r2SCAN+rVV10 predicts that AlNaCs$_2$Sb$_2$ (space group Ibam) has a mean atomic volume of 36 A^3/atom.
r²SCAN gives Ca$_2$C (space group C2/m) a mean atomic volume of 30 A^3/atom.
PBEsol predicts that Th$_3$C$_2$N (space group P$\bar{3}$m1) has a mean atomic volume of 18 A^3/atom.
r²SCAN gives W$_3$Y$_2$Cs$_2$O$_{13}$ (space group C2/c) a mean atomic volume of 20 A^3/atom.
r²SCAN gives Nb$_8$Li$_3$Na$_5$O$_{24}$ (space group Pm) a mean atomic volume of 12 A^3/atom.
r2SCAN+rVV10 predicts that TlIBr$_2$ (space group R$\bar{3}$m) has a mean atomic volume of 34 A^3/atom.
r2SCAN+rVV10 predicts that NiK$_2$P (space group P2$_1$/m) has a mean atomic volume of 33 A^3/atom.
PBEsol predicts that Pd$_2$NiZr (space group P4/mmm) has a mean atomic volume of 15 A^3/atom.
r²SCAN predicts that Y3Ru4Zn2Sn5 (space group Immm) has a mean atomic volume of 20 A^3/atom.
r2SCAN+rVV10 gives HfTl$_4$Se$_4$ (space group C2/m) a mean atomic volume of 28 A^3/atom. Experiment gives HfTl4Se4 (P-1) a volume of 28.61 Å³/atom (296 K, diffraction).
r²SCAN predicts that CoHf$_2$P (space group Pmmn) has a mean atomic volume of 16 A^3/atom.
r²SCAN gives CrTiH$_4$ (space group P4/mmm) a mean atomic volume of 7 A^3/atom.
r2SCAN+rVV10 predicts that Hg$_3$Sb$_2$S$_6$ (space group C2/m) has a mean atomic volume of 26 A^3/atom.
HSE06 gives Mg3SbN (space group Pm-3m) a mean atomic volume of 16 A^3/atom.
r²SCAN gives MoYB$_4$ (space group Cmmm) a mean atomic volume of 11 A^3/atom. As measured, MoYB4 (Pbam) has a volume of 10.51 Å³/atom (diffraction).
rev-vdW-DF2 predicts that CuCaO$_2$ (space group Amm2) has a mean atomic volume of 12 A^3/atom.
r2SCAN+rVV10 predicts that HI (space group C2/c) has a mean atomic volume of 28 A^3/atom. In experiments on it, the volume is 28.91 Å³/atom (diffraction).
HSE06 gives orthorhombic RbCuZrTe3 (space group #36) a mean atomic volume of 32 A^3/atom.
r²SCAN predicts that Ca$_3$SbH$_9$B$_2$ (space group P2$_1$) has a mean atomic volume of 13 A^3/atom.
r²SCAN gives LaRuB4 (space group Cmmm) a mean atomic volume of 11 A^3/atom.
r²SCAN predicts that Y2AsTe (space group P63/mmc) has a mean atomic volume of 27 A^3/atom.
r²SCAN gives Li4H (space group R-3m) a mean atomic volume of 15 A^3/atom.
r²SCAN gives BeZn$_4$O$_5$ (space group I$\bar{4}$) a mean atomic volume of 11 A^3/atom.
r²SCAN predicts that Zr2SnSb3 (space group P-4m2) has a mean atomic volume of 24 A^3/atom.
r²SCAN gives Zn$_2$Cd$_2$La (space group I4/mmm) a mean atomic volume of 22 A^3/atom.
vdW-DF3-opt2 predicts that PdTa$_2$S$_6$ (space group C2/m) has a mean atomic volume of 19 A^3/atom. When it is measured, the volume is 19.25 Å³/atom (diffraction).
r²SCAN gives Sn$_3$CuSr (space group I4mm) a mean atomic volume of 26 A^3/atom.
r2SCAN+rVV10 predicts that orthorhombic NaBF$_4$ has a mean atomic volume of 11 A^3/atom. As measured, it has a volume of 12.11 Å³/atom (diffraction).
r2SCAN+rVV10 gives NaSbF$_6$ (space group R$\bar{3}$) a mean atomic volume of 14 A^3/atom. In experiments on NaSbF6 (Fm-3m), the volume is 17.13 Å³/atom (diffraction).
r²SCAN predicts that RhCaP (space group Pnma) has a mean atomic volume of 18 A^3/atom.
r²SCAN gives Be$_3$Ru (space group P6$_3$/mmc) a mean atomic volume of 9 A^3/atom.
r²SCAN predicts that dolomite-type MgCdC$_2$O$_6$ (space group R$\bar{3}$) has a mean atomic volume of 10 A^3/atom. As measured, MgCdC2O6 (R-3) has a volume of 10.30 Å³/atom (diffraction).